In2S2Te in Cc by DFT (r2SCAN) -> mean clamped-ion dielectric constant 6.090, directionally averaged long-wavelength refractive index 2.468
Sr2AlO3H in I4mm, P = 3 GPa by HSE12s -> calculated band gap Eg 5.5 eV
InGa3AlN5 in R3m, biaxial ε∥ = +0.8%, (0001) plane by DFT (r2SCAN) -> strain energy 1.910 meV atom⁻¹, direction-averaged in-plane stress σip (positive for tension) 3.151 GPa
GaAlBSb3 in C2221 by PET-MAD-S 1.6 (machine-learned potential) -> volume 25 Å³/atom
Zn3SbI3 in Pm by DFT (r2SCAN) -> total (electronic + ionic) dielectric constant 9
LiBr in P42/mnm by DFT-PBEsol -> lowest zone-centre optic mode frequency (negative when imaginary) 16.19 cm⁻¹, mean clamped-ion dielectric constant 2.746, directionally averaged long-wavelength refractive index 1.657, birefringence (ne − no) -0.003 [lab value: LiBr (NaCl type, Fm-3m): refractive index 1.784 (at 589 nm, 291 K); LiBr (phase not stated): electronic permittivity 3.17 (4 K)]
RhCu2Ag2 in C2/m by DFT-PBEsol -> enthalpy of formation 0.2 eV atom⁻¹
TiO2-II by DFT (r2SCAN) -> calculated band gap Eg 3.0 eV [lab value: TiO2 (Pbcn): band gap 3.18 eV (powder, nanostructure, valence-loss EELS and UV-VIS diffuse reflectance)]
Ba3Tl2O5Se in P4/mmm by SevenNet-0 (machine-learned potential) (remark: without LO-TO splitting) -> highest phonon wavenumber at q = 0 (without LO–TO splitting) 474 cm⁻¹
Fr2BaSrF6 in Fm-3m, (111)-plane biaxial strain: +2%, cell clamped out of plane by HISS (remark: without LO-TO splitting) -> highest phonon wavenumber at q = 0 (without LO–TO splitting) 401 cm⁻¹
TaSn3S5Te3 in Pm by SOGGA -> DOS near EF (about ±0.4 eV) 0.244 states/eV per atom
Ti3MoN2 in Imma, on the lattice of HfTi3N2 by MACE-MPA-0 (machine-learned potential) -> lowest zone-centre optic mode frequency (negative when imaginary) 62.51 cm⁻¹
SrMg2In in F-43m by vdW-DF3-opt2 (remark: without LO-TO splitting) -> highest phonon wavenumber at q = 0 (without LO–TO splitting) 187 cm⁻¹
LaGd3Y4Bi4 in C2/m by DFT-PBEsol -> average distance from La to its 8 nearest neighbors 3.248 Å, average distance from Gd to its 8 nearest neighbors 3.226 Å
Zn7Al in P-6m2 by HISS+SOC -> DOS near EF (about ±0.2 eV) 0.135 states/eV per atom
RbCsMgBrCl3 in I4mm by TASK -> electron effective mass m* 0.51 m_e
thortveitite-type Mn2As2O7 by DFT-PBEsol (remark: not the ground state; doubtful: the gap is so narrow that the bands may be crossed or inverted) -> calculated band gap Eg 0.1 eV
NaIn3P2S2 in P-4m2 by hybrid DFT (HSE06) -> calculated Eg^dir 1.778 eV
BaMgIn3 in I4mm by DFT-PBEsol -> bulk resistivity × MFP, c direction 36.08 10⁻¹⁶ Ω m², Poisson's ratio (Hill) 0.284, longitudinal wave velocity of the polycrystalline aggregate 3.275 km s⁻¹, vt (polycrystal) 1.798 km s⁻¹, Debye temperature from elastic constants 195.1 K
Ti3RuAl2N2 in P3m1 by DFT (r2SCAN) -> DOS near EF (about ±0.2 eV) 0.592 states/eV per atom
TiPtSi in F-43m by rev-vdW-DF2 -> enthalpy of formation -0.9 eV atom⁻¹
HfCoNiIn in I-4m2 by PBEsol+DMFT -> highest long-lived on-site d-electron moment in the paramagnetic (PM) phase 0.634 μB, maximum equal-time d-shell moment 1.503 μB, mass enhancement m*/m 1.873
Ca3AgAl3Sn2 in P-62m by PET-OMAD-S (machine-learned potential) -> lowest zone-centre optic mode frequency (negative when imaginary) 79.30 cm⁻¹
CaCu2GaGe in I4mm by r2SCAN+D3(BJ) -> volume 17 Å³/atom
LiBaAs in P63/mmc by DFT (LDA) -> hole eff. mass (directional harmonic avg.) 0.178 m_e
MoP in Cmcm by PET-MAD-S 1.6 (machine-learned potential) (remark: without LO-TO splitting) -> highest phonon wavenumber at q = 0 (without LO–TO splitting) 452 cm⁻¹ [lab value: MoP (P-6m2): highest zone-centre phonon 409 cm⁻¹ (single crystal, Raman at room temperature)]
Cu2CdGeSeTe3 in Cm by optB86b-vdW -> DOS near EF (about ±0.2 eV) 0.052 states/eV per atom
rutile SnO2 in P42/mnm by AM05 -> calculated Eg^dir 0.925 eV [lab value: band gap 3.7 eV (n-type)]
Ni3Zn3Si in R-3m by vdW-DF-C09 -> enthalpy of formation -0.3 eV atom⁻¹
Sc2TiAlN in P4/mmm by MS2 -> calculated band gap Eg 0.0 eV
Mg4IrCu in I422, P = 7.5 GPa by vdW-DF-cx -> DOS near EF (about ±0.2 eV) 0.213 states/eV per atom
D03 Fe3Ga, P = 6 GPa by DFT (LDA) -> DOS near EF (about ±0.2 eV) 1.065 states/eV per atom, average vF 1.974 10⁵ m/s, spin polarisation of the electronic states near the Fermi level 3.57 %, maximum site-projected spin moment 2.250 μB [lab value: Fe3Ga (Fm-3m) at ambient pressure: ordered moment 2.5 μB (for Fe)]